Simulation summary

Q: What does HSE06+D3(BJ) give for CoAsO4 in C2/m?
A: The theoretical band gap is 4.3 eV.

Task: estimate the LDA result for Ca4AsS2Cl in I4/mmm.
Answer: theoretical band gap 1.2 eV

When CaIn2O4 (orthorhombic, Pnma) is measured, the band gap is 3.88 eV (powder, diffuse reflectance).
Task: estimate the LDA result for CaIn2O4 in Fd-3m.
Answer: theoretical band gap 2.0 eV

Task: estimate the WC result for Pt3Cu in P63/mmc.
Answer: theoretical band gap 0.0 eV

Task: estimate the rVV10 result for Zn4Te3O in P-43m.
Answer: theoretical band gap 0.0 eV

Q: What does HSE06 give for AlBN2 in P-4m2 (P = 2 GPa)?
A: The theoretical band gap is 4.0 eV.

Q: What does r2SCAN give for ScSb2Se4Br in C2/m?
A: The theoretical band gap is 1.4 eV.

Q: What does SCAN give for B6Ge in R-3m?
A: The theoretical band gap is 0.0 eV.

Task: estimate the r2SCAN+SOC result for Ti2TaNbCu8 in C2/m.
Answer: theoretical band gap 0.0 eV

Task: estimate the HSE06 result for Ti3InSi2 in P4/mmm (at the lattice parameters of Ti3InAl2).
Answer: theoretical band gap 0.0 eV

Task: estimate the HSE06 result for SrPbHg2O2S2 in P3m1.
Answer: theoretical band gap 2.1 eV

Task: estimate the r2SCAN result for V8Rh in I4/mmm (+2.4% uniaxial strain along [001]).
Answer: theoretical band gap 0.0 eV

Q: What does HSE06 give for HfNi6Al in P4/mmm (at the lattice parameters of HfNi6Sn)?
A: The theoretical band gap is 0.0 eV.

Q: What does HISS give for ordered In0.25Al0.5Ga0.25P0.5Sb0.5 in Pm (at the lattice parameters of InAl2GaAs2Sb2)?
A: The theoretical band gap is 1.0 eV.

Q: What does r2SCAN give for Zn3Sn2Te5 in C2/m?
A: The theoretical band gap is 0.0 eV.

Task: estimate the optB88-vdW result for CoAuBi3 in P21/m (-1% biaxial strain parallel to (001)).
Answer: theoretical band gap 0.0 eV

Task: estimate the PBEsol+U result for PrAuPb in P63mc.
Answer: theoretical band gap 0.0 eV

Task: estimate the HSE06 result for ordered In2P0.5As0.5Bi in P-42m.
Answer: theoretical band gap 0.0 eV

Q: What does PBE0-1/3 give for K3MoO3F3 in R3?
A: The theoretical band gap is 7.2 eV.

Q: What does HSE06 give for Na2S2O5 in P21/m?
A: The theoretical band gap is 4.6 eV.

Q: What does HSE12s give for SrMgCdN2 in I4mm?
A: The theoretical band gap is 0.7 eV.

Task: estimate the HSE06 result for half-Heusler HfRhBi (at the lattice parameters of HfRhSb).
Answer: theoretical band gap 1.2 eV

Q: What does r2SCAN give for TiPd2In in Fm-3m?
A: The theoretical band gap is 0.0 eV.

Q: What does PBEsol+D3(BJ) give for Rb2BiSbO4 in C2 (+3% uniaxial strain along [100])?
A: The theoretical band gap is 2.0 eV.